When the lithium lutetium aluminum selenide LiLu4AlSe8 (F-43m) (ε_biax = -2.4% in the (110) plane) is calculated with HSE06@PBE, the calculated energy gap is 1.30 eV. When the tantalum zirconium silicide TaZrSi2 (R-3m) (ε_biax = -1% in the (0001) plane) is calculated with PBEsol, the calculated energy gap is 0.00 eV. We ran PBE on platinum silicide (Fm-3m) and found that its calculated energy gap is 0.00 eV. When PtSi (phase not stated) is measured, the band gap is 0 eV (metallic, no gap). We ran PBE+D3(BJ) on AgInSn intermetallic (F-43m) and found that its calculated energy gap is 0.00 eV. When In4PAs2Sb (Pmm2) (ε_biax = +1.2% in the (001) plane) is calculated with PBE+D3(BJ), the calculated energy gap is 0.00 eV. When wurtzite cadmium telluride is calculated with HSE06, the calculated energy gap is 1.44 eV. When CdTe (P63mc) is measured, the band gap is 1.47 eV (film, UV-Vis absorption). When Cs2PtAuO6 (Fm-3m) (at 15 GPa) is calculated with r2SCAN, the calculated energy gap is 0.00 eV. We ran LAK on the indium gallium aluminum nitride In4GaAl3N8 (Cm) and found that its calculated energy gap is 1.40 eV. When Mn2Ba2Sb2O (P63/mmc) (-0.5% uniaxial deformation along [0001]) is calculated with PBE, the calculated energy gap is 0.00 eV. Measurements on unstrained Mn2Ba2Sb2O (P63/mmc) find a band gap of 0.61 eV (single crystal, transport gap). When Ge9Si (R3m) (ε_biax = -3.6% in the (0001) plane) is calculated with LDA (remark: doubtful: so small a gap may close between the k-points), the calculated energy gap is 0.10 eV. We ran HSE06 on CdLi2SiTe4 (I-4) and found that its calculated energy gap is 2.41 eV. We ran r2SCAN on the titanium palladium nickel silicide Ti2PdNiSi4 (Pm) (+2.4% uniaxial deformation along [001]) and found that its calculated energy gap is 0.00 eV. We ran GW (G0W0@PBE) on wurtzite indium phosphide and found that its calculated energy gap is 1.07 eV. Measurements on InP (P63mc) find a band gap of 1.42 eV (nanostructure, 300 K, photoluminescence). When hexagonal yttrium orthoferrite (P63/mmc) is calculated with SCAN (remark: not the ground state), the calculated energy gap is 0.22 eV. In experiments on YFeO3 (Pnma), the band gap is 2.58 eV (indirect, n-type). We ran PBEsol on Ga5PAs2Sb2 (R3m) and found that its calculated energy gap is 0.00 eV. We ran PBE on SiC3 (R3m) and found that its calculated energy gap is 1.43 eV. When AlBN2 (R3m) (at a pressure of 2.5 GPa) is calculated with PBEsol, the calculated energy gap is 3.00 eV. When Mo2S3Te (P-3m1) (P3m1-ordered, unlike-pair fraction 5%) is calculated with HSE06@PBE, the calculated energy gap is 0.62 eV. We ran HSE06@PBE on In4Ga4SSe7 (P3m1) (+1.5% biaxial strain in the (0001) plane, other dimensions held) and found that its calculated energy gap is 0.94 eV. When Li4AsH (I41/a) is calculated with HSE06@PBE, the calculated energy gap is 1.57 eV. We ran AM05 on the rubidium molybdenum ruthenium arsenide RbMoRuAs2 (I-4m2) (+2.4% uniaxial deformation along [110], cell otherwise fixed) and found that its calculated energy gap is 0.00 eV. When the lithium gallium hydride Li4GaH4 (I4/m) is calculated with optB88-vdW, the calculated energy gap is 0.00 eV. When a free-standing 2D crystal of MoSSe (in-plane uniaxial ε = -0.75%, ⊥ shortest lattice translation) is calculated with PBE, the calculated energy gap is 1.60 eV. When the rhenium boride Re3B (Cmcm) (at a pressure of 12 GPa) is calculated with WC, the calculated energy gap is 0.00 eV. As measured, Re3B (Cmcm) at ambient pressure has a band gap of 0 eV (a metal, no gap). When scandium niobate (P-4m2) is calculated with PBE, the calculated energy gap is 1.90 eV. As measured, ScNbO4 (P2/c) has an optical gap of 4.8 eV (from a fit with excitons, not a Tauc plot, at room temperature, by diffuse reflectance, on a powder). We ran HSE06@PBE on Ge2SSe (Pmn21) and found that its calculated energy gap is 1.58 eV. When Ge2SSe (alloy, Pnma) is measured, the band gap is 1.38 eV (polarised absorption and photoreflectance). We ran PBEsol on sinoite (disilicon dinitride oxide) (+2% uniaxial deformation along [001], cell otherwise fixed) and found that its calculated energy gap is 4.75 eV. When Pd8Ge3Si (P-6m2) is calculated with r2SCAN, the calculated energy gap is 0.00 eV. We ran HSE06 on AlYIn2Sc2N6 (Cm) and found that its calculated energy gap is 2.79 eV. We ran PBE on ZrSi2N4 (R3m) (+2.4% biaxial strain in the (0001) plane) and found that its calculated energy gap is 2.20 eV. We ran HSE06@PBE on 2H-tungsten diselenide (P63/mmc) (ε_biax = +3% in the (0001) plane) and found that its calculated energy gap is 1.24 eV. In experiments on unstrained WSe2 (P63/mmc), the band gap is 1.22 eV (indirect). When Al6Se5S (Cm) is calculated with rev-vdW-DF2, the calculated energy gap is 1.19 eV.